Computed values

Task: estimate the rVV10 result for a (11-20)-oriented Cu1 Mg1 P2 Y1 surface (P3m1) (16.0-Å-thick slab) (remark: doubtful: it includes the strain energy of another functional's geometry).
Answer: surface energy 1.2 J m⁻²

Task: estimate the LDA result for neutral V_Cr in Al2 Cr1 Cu1 (P4/mmm) (supercell size: 32 atoms, reference: pure elements) (remark: doubtful: it includes the strain energy of another functional's geometry).
Answer: defect formation enthalpy ΔHf 0.1 eV

Q: What does HISS+SOC give for a (100)-oriented Ag2 Ge1 Hg1 Se4 surface (I-42m) (5.9-Å-thick slab)?
A: The E_vac − E_VBM is 6.6 eV.

Task: estimate the PBEsol result for Ti substituting for Hf in HfMoGa6 (P4/mmm) (1 in 4).
Answer: density of states N(E) averaged over approximately EF ± 0.4 eV 0.418 states/eV per atom

Q: What does PBEsol give for HfCoNiGa (F-43m)?
A: The calculated VBM–CBM gap is 0.0 eV.

Q: What does PBEsol give for Mn1 S4 Se2 Ta2 (P3m1) (remark: not the ground state)?
A: The density of states N(E) averaged over approximately EF ± 0.4 eV is 0.617 states/eV per atom, the spin polarization around the Fermi energy is -2.66 % and the highest spin magnetic moment among all atomic sites is 3.074 Bohr magnetons.

Task: estimate the PET-OMat-S (machine-learned potential) result for neutral V_Sr in P3 Rh4 Sr1 (P4/mmm) (supercell size: 32 atoms, reference: pure elements).
Answer: defect formation enthalpy ΔHf 2.7 eV

Task: estimate the MACE-MPA-0 (machine-learned potential) result for a neutral H interstitial in Ta2AlC MAX phase (P63/mmc) (32-atom cell, from the pure elements).
Answer: defect formation enthalpy ΔHf 0.0 eV

Q: What does PET-OMat-S (machine-learned potential) give for Mo1 Nb3 Ru2 (P4/mmm)?
A: The ΔEf is -0.2 eV per atom.

Task: estimate the r2SCAN result for Al6 Au2 Ba2 Si3 (I4mm).
Answer: density of states N(E) averaged over approximately EF ± 0.4 eV 0.297 states/eV per atom

Task: estimate the r2SCAN result for a (101)-oriented cobalt digermanide surface (I4/mcm) (7.5-Å-thick slab).
Answer: surface energy 1.0 J m⁻²

Q: What does HSE06 give for a (100)-oriented Ir1 Pt3 surface (P4/nmm) (5.5-Å-thick slab) (remark: doubtful)?
A: The density of states N(E) averaged over approximately EF ± 0.2 eV is 0.942 states/eV per atom.

Task: estimate the r2SCAN result for alumina (P2_1/c).
Answer: volume per atom 10 Å3/atom
When Al2O3 (R-3c) is measured, the volume is 8.47 Å³/atom (diffraction).

Task: estimate the HSE12 result for neutral V_Ti (site 1 of 5) in In1 Sn3 Ti12 (Pmmm) (32 atoms/cell).
Answer: density of states N(E) averaged over approximately EF ± 0.4 eV 0.862 states/eV per atom

Q: What does OFR2 give for Ti_Nb (3-fold site) in niobium nitride (P-62m) (site fraction 1/18) (remark: doubtful: it includes the strain energy of another functional's geometry)?
A: The substitutional energy is -0.9 eV.

Q: What does r2SCAN give for Al_Sn (next to 6 In and 6 Sn) in In7 Sn5 (Pmm2) (doped with 10% aluminum) (remark: doubtful)?
A: The density of states N(E) averaged over approximately EF ± 0.4 eV is 0.408 states/eV per atom.

Task: estimate the HSE03 result for As2 Ga1 Se3 Y6 (C2/m).
Answer: density of states N(E) averaged over approximately EF ± 0.4 eV 0.256 states/eV per atom

Q: What does r2SCAN+SOC give for the (10-10) surface of TaWGe (P-62m) (6.1 Å film)?
A: The density of states N(E) averaged over approximately EF ± 0.2 eV is 0.627 states/eV per atom.

Q: What does PBEsol give for Cd4SeSTe2 (Pm)?
A: The D_calc is 5.610 g/cm³, the average distance from each atom to its closest neighbor is 2.650 Å, the unit cell dimension a is 7.617 Å, the lattice parameter b is 4.409 Å, the unit-cell parameter c is 14.61 Å and the lattice angle β of the conventional cell is 100.1 deg.

Q: What does r2SCAN give for the (0001) surface of TiCo3 (R-3m) (12.3 Å film) (remark: doubtful)?
A: The density of states N(E) averaged over approximately EF ± 0.2 eV is 0.795 states/eV per atom, the spin polarization around the Fermi energy is -73.24 % and the highest spin magnetic moment among all atomic sites is 1.589 Bohr magnetons.

Q: What does PBEsol give for a (100)-oriented Cu2 La3 Zn7 surface (C2/m) (13.2-Å-thick slab)?
A: The WF is 3.2 eV.

Task: estimate the r2SCAN+SOC result for a (010)-oriented Sc3 Se2 Si1 surface (C2/c) (17.2-Å-thick slab).
Answer: WF 3.8 eV

Q: What does MS1 give for Ga2 Ru1 Sc4 Zn1 (R-3m)?
A: The density of states N(E) averaged over approximately EF ± 0.4 eV is 0.449 states/eV per atom.

Task: estimate the OFR2 result for neutral Pt_Pd in Pd1 Pt2 Rh1 Sc4 (R-3m) (supercell size: 32 atoms, reference: pure elements) (remark: doubtful: it includes the strain energy of another functional's geometry).
Answer: defect formation enthalpy ΔHf -0.6 eV

Q: What does PBEsol give for Rh substituting for W in D019 WIr3 (P63/mmc) (1 in 6)?
A: The substitutional energy is 1.8 eV.

Task: estimate the r2SCAN result for neutral V_Mo (next to 4 Nb and 4 Ta) in Mo4 Nb3 Ta1 (Pmmm) (32 atoms/cell).
Answer: avg. 1NN radial relaxation around the defect (+ outward, − inward) -0.040 Å and maximum host-atom displacement Δr_max 0.046 Å

Task: estimate the AM05 result for neutral Mg_In in In2 Mg1 (I4/mmm) (27-atom supercell, Mg-rich conditions) (remark: doubtful: it includes the strain energy of another functional's geometry).
Answer: defect formation enthalpy ΔHf -0.3 eV

Q: What does PBEsol give for In1 Mg1 Sr3 (Cmcm)?
A: The θD from the mean sound velocity is 199.1 K.

Q: What does PBEsol give for Gd2S3 (Pnma)?
A: The highest spin magnetic moment among all atomic sites is 6.926 Bohr magnetons.

Task: estimate the rVV10 result for Y_Pt in sudovikovite (platinum diselenide) (site fraction 1/9).
Answer: density of states N(E) averaged over approximately EF ± 0.4 eV 0.288 states/eV per atom

Q: What does optB88-vdW give for neutral V_Sr (9-fold site) in Cu2 Ge3 Sr3 (Cmcm) (supercell size: 32 atoms, reference: pure elements) (remark: doubtful: it includes the strain energy of another functional's geometry)?
A: The defect formation enthalpy ΔHf is 2.6 eV.

Task: estimate the PBEsol result for Cu2 Ni1 Sc3 (Cmmm).
Answer: ΔEf -0.3 eV per atom